First-principles data

PBEsol+DMFT at 600 K with a fixed double counting, paramagnetic run on BaMoO3 (P6_3/mmc), double counting: fixed, bands: pbesol, kelvin: 600 finished: DMFT gap in the paramagnetic phase = 0.0 eV, effective mass enhancement from dynamical mean-field theory = 1.58, coefficient of the T-linear electronic heat capacity per formula unit in DMFT = 9.6 mJ/(mol K²), largest dynamically screened local magnetic moment along a single axis in the paramagnetic phase (DMFT) = 0.53 μ_B, maximum DMFT instantaneous local moment √⟨m_z²⟩ = 1.75 μ_B
r2SCAN+DMFT at 600 K with a fixed double counting, paramagnetic run on BaFeZnAs2 (P4/nmm), double counting: fixed, bands: r2scan, kelvin: 600 finished: DMFT gap in the paramagnetic phase = 0.0 eV, largest dynamically screened local magnetic moment along a single axis in the paramagnetic phase (DMFT) = 0.78 μ_B, maximum DMFT instantaneous local moment √⟨m_z²⟩ = 2.00 μ_B
PBEsol+DMFT at 600 K with a fixed double counting, paramagnetic run on TiTa4B6 (Cmmm) finished: DMFT gap in the paramagnetic phase = 0.0 eV, effective mass enhancement from dynamical mean-field theory = 1.03, coefficient of the T-linear electronic heat capacity per formula unit in DMFT = 5.1 mJ/(mol K²), maximum DMFT instantaneous local moment √⟨m_z²⟩ = 1.56 μ_B, largest dynamically screened local magnetic moment along a single axis in the paramagnetic phase (DMFT) = 0.00 μ_B
PBEsol+DMFT at 600 K with a fixed double counting, paramagnetic run on Mn3BN (Cmcm), double counting: fixed, bands: pbesol, kelvin: 600 finished: DMFT gap in the paramagnetic phase = 0.0 eV, long-time local moment from DMFT = 2.43 μ_B, maximum DMFT instantaneous local moment √⟨m_z²⟩ = 2.95 μ_B
r2SCAN+DMFT at 600 K with a fixed double counting, paramagnetic run on TaNb2 (I4/mmm) finished: DMFT gap in the paramagnetic phase = 0.0 eV, effective mass enhancement from dynamical mean-field theory = 1.10, coefficient of the T-linear electronic heat capacity per formula unit in DMFT = 9.5 mJ/(mol K²), maximum DMFT instantaneous local moment √⟨m_z²⟩ = 1.72 μ_B, largest dynamically screened local magnetic moment along a single axis in the paramagnetic phase (DMFT) = 0.10 μ_B
PBEsol+DMFT at 600 K with a fixed double counting, paramagnetic run on TiTa3S6 (P6_322), double counting: fixed, bands: pbesol, kelvin: 600 finished: DMFT gap in the paramagnetic phase = 0.0 eV, largest dynamically screened local magnetic moment along a single axis in the paramagnetic phase (DMFT) = 1.00 μ_B, maximum DMFT instantaneous local moment √⟨m_z²⟩ = 1.65 μ_B
r2SCAN+DMFT at 600 K with a fixed double counting, paramagnetic run on MnS2 (I-42d), double counting: fixed, bands: r2scan, kelvin: 600 finished: DMFT gap in the paramagnetic phase = 0.0 eV, long-time local moment from DMFT = 1.61 μ_B, DMFT instantaneous local magnetic moment = 2.5 μ_B [experimental value: MnS2 (Pa-3): band gap 2.0 eV (approximate value quoted from Zhou et al.)]
r2SCAN+DMFT at 600 K with a fixed double counting, paramagnetic run on Mn3Pd2 (Immm), double counting: fixed, kelvin: 600 finished: DMFT gap in the paramagnetic phase = 0.0 eV, largest dynamically screened local magnetic moment along a single axis in the paramagnetic phase (DMFT) = 3.79 μ_B, maximum DMFT instantaneous local moment √⟨m_z²⟩ = 3.90 μ_B
r2SCAN+DMFT at 600 K with a fixed double counting, paramagnetic run on Fe7CoRh6 (R-3) finished: DMFT gap in the paramagnetic phase = 0.0 eV, maximum DMFT instantaneous local moment √⟨m_z²⟩ = 2.89 μ_B, largest dynamically screened local magnetic moment along a single axis in the paramagnetic phase (DMFT) = 2.69 μ_B
PBEsol+DMFT at 600 K with a fixed double counting, paramagnetic run on Co13Pd4B2 (Cmmm), double counting: fixed, bands: pbesol, kelvin: 600 finished: DMFT gap in the paramagnetic phase = 0.0 eV, effective mass enhancement from dynamical mean-field theory = 3.83, coefficient of the T-linear electronic heat capacity per formula unit in DMFT = 643.5 mJ/(mol K²), largest dynamically screened local magnetic moment along a single axis in the paramagnetic phase (DMFT) = 1.40 μ_B, maximum DMFT instantaneous local moment √⟨m_z²⟩ = 1.81 μ_B
PBEsol+DMFT at 600 K with a fixed double counting, paramagnetic run on V4PtGa3 (P-4m2), double counting: fixed, bands: pbesol, kelvin: 600 finished: DMFT gap in the paramagnetic phase = 0.0 eV, effective mass enhancement from dynamical mean-field theory = 1.47, coefficient of the T-linear electronic heat capacity per formula unit in DMFT = 36.2 mJ/(mol K²), largest dynamically screened local magnetic moment along a single axis in the paramagnetic phase (DMFT) = 0.46 μ_B, maximum DMFT instantaneous local moment √⟨m_z²⟩ = 1.95 μ_B
r2SCAN+DMFT at 600 K with a fixed double counting, paramagnetic run on HfTaFe4 (F-43m), double counting: fixed, bands: r2scan, kelvin: 600 finished: DMFT gap in the paramagnetic phase = 0.0 eV, largest dynamically screened local magnetic moment along a single axis in the paramagnetic phase (DMFT) = 0.70 μ_B, maximum DMFT instantaneous local moment √⟨m_z²⟩ = 1.93 μ_B
r2SCAN+DMFT at 600 K with a fixed double counting, paramagnetic run on Li2MgTi3Sb2Te3 (R3m) finished: DMFT gap in the paramagnetic phase = 0.0 eV, maximum DMFT instantaneous local moment √⟨m_z²⟩ = 1.78 μ_B, largest dynamically screened local magnetic moment along a single axis in the paramagnetic phase (DMFT) = 0.94 μ_B
r2SCAN+DMFT at 600 K with a fixed double counting, paramagnetic run on Zr2FeN (P63/mmc), double counting: fixed, bands: r2scan, kelvin: 600 finished: DMFT gap in the paramagnetic phase = 0.0 eV
r2SCAN+DMFT at 600 K with no U on the anions and a fixed double counting, paramagnetic run on Cr9Te (P4/nmm), double counting: fixed, bands: r2scan, kelvin: 600 finished: DMFT gap in the paramagnetic phase = 0.0 eV, largest dynamically screened local magnetic moment along a single axis in the paramagnetic phase (DMFT) = 1.42 μ_B, maximum DMFT instantaneous local moment √⟨m_z²⟩ = 2.52 μ_B
PBEsol+DMFT at 600 K with a fixed double counting, paramagnetic run on MnGe2 (I4/mcm), double counting: fixed, bands: pbesol, kelvin: 600 finished: DMFT gap in the paramagnetic phase = 0.0 eV, effective mass enhancement from dynamical mean-field theory = 3.40, coefficient of the T-linear electronic heat capacity per formula unit in DMFT = 37.2 mJ/(mol K²), largest dynamically screened local magnetic moment along a single axis in the paramagnetic phase (DMFT) = 1.60 μ_B, maximum DMFT instantaneous local moment √⟨m_z²⟩ = 2.46 μ_B